DFT results

Calculations on Li2InFeO4 (F222) with PBE yield a largest single-site spin moment (m_max) of 3.847 Bohr magnetons.

With r2SCAN, we obtain for the neutral Zr vacancy in B3 ZrC (32-atom supercell) (remark: doubtful: the moment doesn't fit the electron count, so bands are partly filled on this k-mesh) a total magnetic moment per cell of 2.888 Bohr magnetons and a largest single-site spin moment (m_max) of 0.254 Bohr magnetons.

With r2SCAN, we obtain for CaCdNi5Zn5 (P3m1) a calculated band gap Eg of 0.00 eV.

When undoped PbO (orthorhombic, Pbcm) is measured, the band gap is 2.7 eV (indirect). With r2SCAN+rVV10, we obtain for Sb replacing Pb in β-PbO (Pbcm) (substitution level 1/16) a calculated maximum bandgap in the neighbourhood of the Fermi energy of 2.289 eV and a calculated E_gap (HOMO-LUMO) of 0.000 eV.

Calculations on P replacing Si (next to 1 Ge and 3 Sn) in ordered Si0.5Ge0.25Sn0.25 (R3m) (substitution level 1/14) with LDA (remark: doubtful) yield a substitutional energy of 0.03 eV.

Measurements on LaCu2In (Fm-3m) find a volume of 20.14 Å³/atom (diffraction). With SevenNet-l3i5 (machine-learned potential), we obtain for Heusler LaCu2In a V/N of 20.4 Å³ per atom.

Calculations on a 2D slab of ZrMoSe2Te2 (Cm) (layer count 2) with PBE+D3(BJ) yield a mean nearest-neighbor separation of 2.655 Å, a thickness t measured between outermost atomic centres of 11.19 Å and a mean layer spacing of 7.097 Å.

In the lab, Bi (rhombohedral, R-3m) shows a work function of 4.4 eV (photoelectric). With PBE+D3(BJ), we obtain for the (11-20) surface of rhombohedral Bi (R-3m) (13.7 Å film) a work function φ of 4.04 eV.